DFT results

ZrAu2In (Pmmm) was studied in LDA, where its electronic density of states near the Fermi level (within about 0.2 eV) equals 0.591 states/eV per atom.

Mg5GaSn (P4/mmm) was studied in AM05, where its electronic density of states near the Fermi level (within about 0.2 eV) equals 0.304 states/eV per atom.

Within HISS, T′-lanthanum copper oxide (+2% (110) biaxial strain) is found to have an electronic density of states near the Fermi level (within about 0.2 eV) of 0.082 states/eV per atom, an E(ε) − E(0) of 10.72 meV/atom and a ⟨σ∥⟩ (tension positive) of 5.872 GPa.

Within r²SCAN+rVV10, Co2HfSi2 (I4/mmm) (+1.5% biaxial strain in the (100) plane, other dimensions held) is found to have an electronic density of states near the Fermi level (within about 0.2 eV) of 0.433 states/eV per atom, an E(ε) − E(0) of 8.663 meV/atom and a ⟨σ∥⟩ (tension positive) of 6.915 GPa.

Within MS-PBEl, HfRhPt (Imm2, #44) (constrained to the TaRhPt lattice) is found to have an electronic density of states near the Fermi level (within about 0.2 eV) of 0.787 states/eV per atom and a ⟨vF⟩ of 3.631 10⁵ m/s.

ZnSc2O (R3m, #160) (constrained to the MgSc2O lattice) was studied in r2SCAN, where its electronic density of states near the Fermi level (within about 0.2 eV) equals 0.807 states/eV per atom and its ⟨vF⟩ equals 2.543 10⁵ m/s.

Experimentally, unstrained PtMn (P4/mmm) has an ordered moment of 4.3 μB (powder, for Mn, 295 K, neutron diffraction). PtMn (Pm-3m, #221) (constrained to the NiMn lattice) was studied in PBEsol, where its electronic density of states near the Fermi level (within about 0.2 eV) equals 1.206 states/eV per atom, its ⟨vF⟩ equals 3.998 10⁵ m/s, its spin polarization P close to the Fermi level equals -28.19 % and its largest atomic spin magnetic moment equals 3.173 μB.

Within PBEsol, Nb2Hf2GeSi (P4mm) (on the lattice of Nb2Ti2GeSi) is found to have an electronic density of states near the Fermi level (within about 0.2 eV) of 0.546 states/eV per atom.

Within r2SCAN, BaSrZnAg (F-43m, #216) is found to have an electronic density of states near the Fermi level (within about 0.2 eV) of 0.847 states/eV per atom, a ⟨vF⟩ of 4.498 10⁵ m/s, an isotropically averaged Drude plasma energy of 4.312 eV and a direction-averaged ρλ of 13.50 10⁻¹⁶ Ω m².

NbTi3N4 (Pmmm, #47) (constrained to the HfTi3N4 lattice) was studied in HISS, where its electronic density of states near the Fermi level (within about 0.2 eV) equals 0.337 states/eV per atom.

Within PBEsol, BaAuIn2Ge (I4mm, #107) (constrained to the BaAuAl2Ge lattice) is found to have an electronic density of states near the Fermi level (within about 0.2 eV) of 0.285 states/eV per atom, an isotropically averaged Drude plasma energy of 4.217 eV, an in-plane Drude plasma frequency of 4.790 eV, a ħω_p,c of 2.732 eV, a direction-averaged ρλ of 21.22 10⁻¹⁶ Ω m² and a resistivity–mean free path product in the basal plane of 17.00 10⁻¹⁶ Ω m².

CdCuZn2 (P4/mmm, #123) (constrained to the AgCuZn2 lattice) was studied in HSE03, where its electronic density of states near the Fermi level (within about 0.2 eV) equals 0.143 states/eV per atom.

CaZn2P (Cm, #8) (constrained to the CaAu2P lattice) was studied in HSE06, where its electronic density of states near the Fermi level (within about 0.2 eV) equals 0.324 states/eV per atom and its ⟨vF⟩ equals 6.170 10⁵ m/s.

Within r2SCAN, Hf4RuAlC2 (P-6m2, #187) is found to have an electronic density of states near the Fermi level (within about 0.2 eV) of 0.508 states/eV per atom.

A15 Cr3Pt (under 4.5 GPa pressure) was studied in r2SCAN, where its electronic density of states near the Fermi level (within about 0.2 eV) equals 1.413 states/eV per atom.

CaRhSi5 (P4/mmm, #123) (constrained to the CaRhAl5 lattice) was studied in LDA, where its electronic density of states near the Fermi level (within about 0.2 eV) equals 0.315 states/eV per atom.

Within PBEsol, Sc6CuP2 (P-62m, #189) is found to have an electronic density of states near the Fermi level (within about 0.2 eV) of 1.370 states/eV per atom, a spin polarization P close to the Fermi level of -3.12 %, a Hill shear modulus of 48.30 GPa, a Young's modulus E in the Hill approximation of 123.0 GPa, a c11 of 158.5 GPa and a c12 of 73.88 GPa.

GaAlNAs (P2221, #17) (+1% (010) biaxial strain) was studied in AM05 (remark: doubtful: the average over energy may be far from the value at the Fermi level itself, and can even change the other way), where its electronic density of states near the Fermi level (within about 0.2 eV) equals 0.171 states/eV per atom.

Within BLYP, InGa2Zn (R-3m, #166) (constrained to the InGa2Al lattice) is found to have an electronic density of states near the Fermi level (within about 0.2 eV) of 0.413 states/eV per atom and a ⟨vF⟩ of 12.50 10⁵ m/s.

Mo4N3 (I4/mmm, #139) was studied in r2SCAN, where its electronic density of states near the Fermi level (within about 0.2 eV) equals 0.906 states/eV per atom.

Sc3CuRh2Ga3 (P-62m, #189) was studied in LDA, where its electronic density of states near the Fermi level (within about 0.2 eV) equals 0.644 states/eV per atom.

When LaFeO3 (orthorhombic perovskite, Pnma) is measured, the ordered moment is 4.6 μB (for Fe). Within r2SCAN, cubic lanthanum iron oxide (Pm-3m, #221) is found to have an electronic density of states near the Fermi level (within about 0.2 eV) of 0.298 states/eV per atom, a spin polarization P close to the Fermi level of -36.73 % and a largest atomic spin magnetic moment of 3.566 μB.

Within HISS+SOC, Ta3MoN4 (P-6m2, #187) is found to have an electronic density of states near the Fermi level (within about 0.2 eV) of 0.267 states/eV per atom.

Within rSCAN, TaNbPdNi (P4mm, #99) is found to have an electronic density of states near the Fermi level (within about 0.2 eV) of 0.596 states/eV per atom and a ⟨vF⟩ of 3.966 10⁵ m/s.

YCu2P2 (P-3m1, #164) was studied in LDA (VWN)+SOC, where its electronic density of states near the Fermi level (within about 0.2 eV) equals 0.472 states/eV per atom.

Within LDA, MgYPdAg (F-43m) is found to have an electronic density of states near the Fermi level (within about 0.2 eV) of 0.597 states/eV per atom, a ⟨vF⟩ of 6.257 10⁵ m/s, a Hill shear modulus of 20.74 GPa, a Young's modulus E in the Hill approximation of 58.03 GPa, a c11 of 124.4 GPa and a c12 of 81.75 GPa.

HfZrTi2As2 (I4mm) (at 2.5 GPa) was studied in LDA, where its electronic density of states near the Fermi level (within about 0.2 eV) equals 0.497 states/eV per atom.

LuTi2Ga4 (I4/mmm, #139) was studied in r2SCAN, where its electronic density of states near the Fermi level (within about 0.2 eV) equals 0.698 states/eV per atom.

Within PBEsol, NbIrZn (Cmcm, #63) is found to have an electronic density of states near the Fermi level (within about 0.2 eV) of 0.496 states/eV per atom, a Hill shear modulus of 75.03 GPa, a Young's modulus E in the Hill approximation of 202.0 GPa, an isotropically averaged Drude plasma energy of 4.563 eV, a direction-averaged ρλ of 12.28 10⁻¹⁶ Ω m² and a Poisson's ratio (Hill) of 0.346.

Within HSE06, CoIrGe2 (Pmn21, #31) (-1% [010] uniaxial strain) (remark: doubtful: it relaxed to a cell whose proportions differ from the given one's by over 8%) is found to have an electronic density of states near the Fermi level (within about 0.2 eV) of 0.243 states/eV per atom, an E(ε) − E(0) of 1.106 meV/atom and an applied uniaxial stress (σ > 0 for tension) of -2.342 GPa.

Within optB86b-vdW, ScZrO (P4/nmm, #129) is found to have an electronic density of states near the Fermi level (within about 0.2 eV) of 0.682 states/eV per atom.

In4NSb3 (P3m1, #156) was studied in HSE06, where its electronic density of states near the Fermi level (within about 0.2 eV) equals 0.122 states/eV per atom.